{"formula": "L10 PdCo", "xc": "DFT-LDA", "calculated band gap [eV]": 0.00, "observed": "Pd0.5Co0.5 (alloy): band gap = 0 eV (metallic, no gap)"}
{"formula": "NiRuSi2", "sg": "Pmn21", "xc": "r2SCAN meta-GGA", "lattice constant a [Å]": 3.034, "lattice constant b [Å]": 5.422, "lattice constant c [Å]": 6.201, "density [g/cm³]": 7.029, "mean distance to the nearest neighbour [Å]": 2.334, "shortest distance between two atoms [Å]": 2.334}
{"formula": "Zn2SeTe(11-20) surface", "sg": "P3m1", "case": "d_slab = 8.3 Å", "xc": "PW91", "remark": "doubtful: it includes the strain energy of another functional's geometry", "surface energy [J/m2]": 0.24}
{"formula": "AlRu2Ge", "sg": "P4/mmm", "xc": "DFT (PBE)", "volume [Å³/atom]": 13.6}
{"formula": "Zn2CdTe3", "sg": "P3m1", "case": "neutral Va_Cd, simulation box of 24 atoms", "xc": "AM05", "remark": "doubtful: the moment doesn't fit the electron count, so bands are partly filled on this k-mesh", "calculated widest gap near the Fermi level [eV]": 1.040, "calculated gap between filled and empty levels [eV]": 0.000}
{"formula": "β-Sn3N4(0001) surface", "case": "d_slab = 6.9 Å", "xc": "DFT (PBE)", "ionization potential [eV]": 5.16, "observed": "Sn3N4 (Fd-3m): ionisation energy = 5.9 eV (film)"}
{"formula": "hcp La(0001) surface", "case": "d_slab = 9.1 Å", "xc": "DFT (PBE)", "work function [eV]": 3.09, "observed": "La (A3 (hexagonal), P63/mmc): work function = 3.3 eV (thermionic emission)"}
{"formula": "Al3Mg5", "sg": "Amm2", "case": "Cd_Al (site 2 of 3), site fraction 1/24", "xc": "MACE-MPA-0 (machine-learned potential)", "substitution energy [eV]": -0.15}
{"formula": "SnIn3Cu2Au2", "sg": "P3m1", "xc": "LAK", "density of states within about 0.4 eV of the Fermi level [states/eV per atom]": 0.362}
{"formula": "Bi4Sb2TeS8", "case": "freestanding sheet", "xc": "DFT (PBEsol)", "formation energy [eV/atom]": -0.29}
{"formula": "W2VSi6", "sg": "Fmmm", "xc": "DFT (PBE)", "lattice constant a [Å]": 4.539, "lattice constant b [Å]": 7.861, "lattice constant c [Å]": 13.60, "density [g/cm³]": 8.037, "mean distance to the nearest neighbour [Å]": 2.596, "shortest distance between two atoms [Å]": 2.586}
{"formula": "Li3N", "sg": "P6/mmm", "case": "neutral Va_Li (2-fold site), simulation box of 32 atoms", "xc": "r2SCAN meta-GGA", "largest spin moment on one atom [μB]": 0.346}